{"formula": "AlYN2", "sg": "P-4m2", "case": "fixed YGaN2 cell", "xc": "DFT (PBEsol)", "mean nearest-neighbour (NN) spacing [Å]": 2.055, "⟨dNN⟩ (Al site, 4-fold coordination) [Å]": 1.993}
{"formula": "HgSrO2", "sg": "Pnma", "xc": "DFT (PBEsol)", "E_f [eV atom⁻¹]": -1.63}
{"formula": "Sn2LaLiO6", "sg": "P4/mmm", "xc": "MACE-MPA-0 (machine-learned potential)", "E_f [eV atom⁻¹]": -2.19}
{"formula": "NbTaAg2O6", "sg": "R-3", "xc": "SevenNet-0 (machine-learned potential)", "elastic tensor component C44 [GPa]": 49.24, "Poisson's ratio (Voigt–Reuss–Hill average)": 0.354, "longitudinal acoustic velocity (polycrystalline average) [km s⁻¹]": 5.529, "aggregate shear-wave velocity VS [km s⁻¹]": 2.629, "θD from the mean sound velocity [K]": 378.7}
{"formula": "TlAsF6", "sg": "R-3", "case": "on the lattice of KAsF6", "xc": "r2SCAN meta-GGA", "harmonic average of the effective mass of holes over crystal directions [m_0]": 3.760}
{"formula": "MgCa3LiB3N6", "sg": "R-3m", "case": "+2.4% equibiaxial strain in (0001)", "xc": "DFT (PBEsol)", "total energy per atom referenced to zero strain [meV/atom]": 8.589, "mean in-plane normal stress in the tension-positive convention [GPa]": 4.680}
{"formula": "CdPTe3", "sg": "C2/m", "case": "-2.25% uniaxial strain along [100]", "xc": "PBE+D3(BJ)", "remark": "doubtful: the gap is so narrow that the bands may be inverted", "conduction-band effective mass [m_0]": 0.31}
{"formula": "Li2HOCl", "sg": "Pnma", "xc": "SevenNet-l3i5 (machine-learned potential)", "volume per atom [Å3/atom]": 15.3}
{"formula": "FeY2NaO6", "sg": "R-3", "case": "under uniaxial strain of +1.5% in the [0001] direction", "xc": "PBEsol+U", "magnetization M [μ_B/atom]": 0.30}
{"formula": "MnCaTe2", "sg": "C2/m", "xc": "SevenNet-l3i5 (machine-learned potential)", "bulk modulus K [GPa]": 38}
{"formula": "NiPtFe2", "sg": "Cmmm", "xc": "DFT (PBE)", "D(E) averaged from about 0.2 eV below to about 0.2 eV above EF [states/eV per atom]": 0.612, "spin polarisation in the vicinity of the Fermi level [%]": -39.88, "largest local spin magnetic moment μ_spin [μB]": 2.727}
{"formula": "AlGaInP3", "sg": "Imm2", "xc": "MACE-MPA-0 (machine-learned potential)", "modulus of rigidity (Hill average) [GPa]": 39.66, "polycrystalline Young's modulus (Hill) [GPa]": 102.6, "Poisson's ratio (Voigt–Reuss–Hill average)": 0.293, "theoretical Vickers hardness (Hv, empirical model) [GPa]": 5.989, "longitudinal acoustic velocity (polycrystalline average) [km s⁻¹]": 6.040, "aggregate shear-wave velocity VS [km s⁻¹]": 3.266}
{"formula": "GaIn3Te2Se2", "sg": "F222", "xc": "HSE06 hybrid DFT", "theoretical Eg^dir [eV]": 0.446}
{"formula": "SnGe3Si2N8", "sg": "Pm", "xc": "mBJ", "conduction-band effective mass [m_0]": 0.37}
{"formula": "ReRu2Si", "sg": "Fm-3m", "case": "on the lattice of CrRu2Si", "xc": "DFT (PBEsol)", "D(E) averaged from about 0.2 eV below to about 0.2 eV above EF [states/eV per atom]": 1.367, "mean Fermi velocity ⟨vF⟩ [10⁵ m/s]": 2.456, "spin polarisation in the vicinity of the Fermi level [%]": 14.07, "largest local spin magnetic moment μ_spin [μB]": 0.328}
{"formula": "MoWSe4", "case": "two-dimensional (2D) nanosheet, fixed WMoS4 cell", "xc": "DFT (PBEsol)", "IP [eV]": 5.10}
{"formula": "ScInO3", "sg": "R3m", "xc": "SevenNet-0+D3(BJ) (machine-learned potential)", "lowest q = 0 optical phonon frequency ν_opt (minus sign if imaginary) [cm-1]": 105.7}
{"formula": "Ga3PAs2", "sg": "Imm2", "case": "under uniaxial strain of -0.75% in the [001] direction", "xc": "PET-OMAD-S (machine-learned potential)", "volume per atom [Å3/atom]": 21.7}
{"formula": "Ga4SnO8", "sg": "C2/m", "case": "+1.5% biaxial strain in the (100) plane", "xc": "DFT (PBE)", "longest O bond length in the first coordination shell [Å]": 2.139, "out-of-plane strain ε⊥ for the (100) orientation [%]": -1.771}
{"formula": "Bi2MnTe4", "case": "two-dimensional (2D) nanosheet", "xc": "WC", "magnetization M [μ_B/atom]": 0.71}
{"formula": "PbSi4CGe4", "sg": "R3m", "xc": "r2SCAN meta-GGA", "D(E) averaged from about 0.2 eV below to about 0.2 eV above EF [states/eV per atom]": 0.218}
{"formula": "TaIrAl2", "sg": "I-4m2", "xc": "DFT (PBEsol)", "N(EF) [states/eV per atom]": 0.570, "mean Fermi velocity ⟨vF⟩ [10⁵ m/s]": 3.470}
{"formula": "face-centered cubic Pd", "case": "+2% equibiaxial strain in (001)", "xc": "revPBE+SOC", "D(E) averaged from about 0.2 eV below to about 0.2 eV above EF [states/eV per atom]": 2.023, "mean Fermi velocity ⟨vF⟩ [10⁵ m/s]": 2.940}
{"formula": "Pt3HfSi4", "sg": "Pm", "xc": "DFT (PBE)", "volume per atom [Å3/atom]": 16.4}
{"formula": "FeAg3", "sg": "Fm-3m", "xc": "MACE-MPA-0 (machine-learned potential)", "elastic tensor component C11 [GPa]": 89.81, "elastic tensor component C12 [GPa]": 97.93, "elastic tensor component C44 [GPa]": 61.96}
{"formula": "LaAgSeTe", "sg": "R3m", "case": "at 1 GPa", "xc": "PBE+D3(BJ)", "remark": "doubtful: the cells may differ in a second way, such as a distortion that only some of them made, so their differences needn't come from the stated change", "theoretical density [g/cc]": 6.880, "mean nearest-neighbour (NN) spacing [Å]": 2.818, "d_min(Ag–first shell) [Å]": 2.766, "longest Ag bond length in the first coordination shell [Å]": 2.766, "volume strain εV [%]": -0.509}
{"formula": "NiRu2Ge2Si", "sg": "P3m1", "case": "at 12 gigapascals", "xc": "DFT (PBEsol)", "unit-cell edge length a [Å]": 4.103, "lattice parameter c [Å]": 5.070, "theoretical density [g/cc]": 9.753, "mean nearest-neighbour (NN) spacing [Å]": 2.467, "d_min(Ge–first shell) [Å]": 2.448, "longest Ge bond length in the first coordination shell [Å]": 2.956}
{"formula": "GaIn2P3", "sg": "Cmc21", "xc": "DFT-LDA", "remark": "doubtful: it includes the strain energy of another functional's geometry", "E_f [eV atom⁻¹]": -0.24}
{"formula": "NaLaSn2O6", "sg": "P4/mmm", "xc": "r2SCAN meta-GGA", "remark": "doubtful", "harmonic average of the effective mass of holes over crystal directions [m_0]": 1.846}
{"formula": "NiPdCoFe", "sg": "Pmmm", "xc": "DFT (PBEsol)", "unit-cell edge length a [Å]": 3.561, "b-axis lattice constant [Å]": 3.580, "lattice parameter c [Å]": 3.691, "theoretical density [g/cc]": 9.876, "mean nearest-neighbour (NN) spacing [Å]": 2.525, "d_min(Ni–first shell) [Å]": 2.525}
{"formula": "alpha-cristobalite SiO2", "case": "shear strain of +1.5% between the [110] and [001] directions", "xc": "MACE-MPA-0+D3(BJ) (machine-learned potential)", "remark": "without LO-TO splitting", "highest Γ-point phonon frequency [cm-1]": 1145, "measured": "unstrained SiO2 (P41212): highest zone-centre phonon 1196 cm⁻¹ (powder, infrared spectroscopy)"}
{"formula": "Cu3NbSe2S2", "sg": "Cmm2", "xc": "MACE-MPA-0+D3(BJ) (machine-learned potential)", "volume per atom [Å3/atom]": 20.9}